DFT results

Crystal & Space group & Case & expt. & Theory & Remark & Volume per atom [Å^3/atom] \\
\hline
Y$_3$Zn$_2$In & P4/mmm & - & - & r²SCAN & - & 23.9 \\
Ba3Sr2Bi3 & P63/mcm & - & - & r2SCAN+rVV10 & - & 41.4 \\
Mn(CO$_3$)(O$_2$) & P1 & - & - & r2SCAN+U+rVV10 & - & 12.1 \\
Ca$_3$CoFeO$_6$ & R$\bar{3}$c & - & - & r2SCAN+U & - & 11.2 \\
Na3GdF7 & P1 & - & - & r²SCAN & - & 14.0 \\
La$_6$IO$_{12}$ & R$\bar{3}$ & - & - & r²SCAN & - & 16.4 \\
Pu$_2$(CN$_2$)N$_2$ & P$\bar{3}$m1 & - & - & r²SCAN & - & 14.6 \\
B2 TiCo & Pm-3m & - & - & rVV10 & - & 13.4 \\
Ba$_2$As & Cmce & - & Ba2As (I4/mmm): volume = 38.07 Å³/atom (diffraction) & r2SCAN+rVV10 & - & 51.5 \\
Ba$_6$In$_5$N & R$\bar{3}$c & - & volume = 35.98 Å³/atom (293 K, diffraction) & r²SCAN & - & 36.5 \\
ZrCl3 & P63/mcm & - & ZrCl3 (C2/m): volume = 40.84 Å³/atom (diffraction) & revPBE & it relaxed far from the starting structure & 46.6 \\
Ra$_2$AmTaO$_6$ & R$\bar{3}$ & - & - & r²SCAN & - & 16.2 \\
YTa$_6$Cl$_{18}$ & R$\bar{3}$ & - & - & r2SCAN+rVV10 & - & 24.8 \\
Ge$_x$Rh$_{1-x}$Se (x = 0.938) & Pnma & random alloy & - & r2SCAN+rVV10 & The cell didn't keep the structure that is given, since its layers have bonded to each other (one Rh-Se contact between them has closed from 3.36 to 2.47 Å), so its values are those of a distorted form & 22.9 \\
CsYb$_2$F$_7$ & Cmmm & - & - & r²SCAN & - & 17.1 \\
Ba$_5$Zn$_4$ & C2/m & - & - & r²SCAN & - & 36.4 \\
Ba8Mg2Ag & C2/m & - & - & r²SCAN & - & 49.7 \\
Sr$_5$Ga$_2$N$_4$ & Cmce & - & - & r²SCAN & - & 21.1 \\
Ba6AuP2I3 & C2/m & - & - & r2SCAN+rVV10 & - & 40.2 \\
Fe$_5$Al$_4$Si & P4/mmm & - & - & r²SCAN & - & 12.1 \\
Mn3AlO6 & P-1 & - & - & r2SCAN+U & - & 10.9 \\
BaAlCr2O8 & P1 & - & - & r2SCAN+U & - & 14.0 \\
Ba4RhPt & C2/c & - & - & r2SCAN+rVV10 & - & 41.7 \\
titanium dibromide & P$\bar{3}$m1 & - & - & revPBE+D3 & - & 22.2 \\
RbKBiF$_6$ & P$\bar{3}$1c & - & - & r²SCAN & - & 21.7 \\
pyrite-type platinum diantimonide & - & - & volume = 22.28 Å³/atom (diffraction) & revTPSS & - & 22.5 \\
CeYCu$_2$O$_2$Se$_2$ & P4mm & - & - & r²SCAN & - & 17.0 \\
Li4Pu3TiS8 & C2/m & - & - & r²SCAN & - & 20.2 \\
B2 LaMg & Pm-3m & - & volume = 31.29 Å³/atom (diffraction) & r²SCAN & - & 31.6 \\
(O$_2$)FeF$_6$ & P$\bar{1}$ & - & - & r2SCAN+rVV10 & - & 11.8 \\
Ba$_4$AgI$_5$ & Immm & - & - & r2SCAN+rVV10 & - & 46.5 \\
Rb$_8$Br$_3$Cl$_4$ & C2/m & - & - & r2SCAN+rVV10 & - & 40.3 \\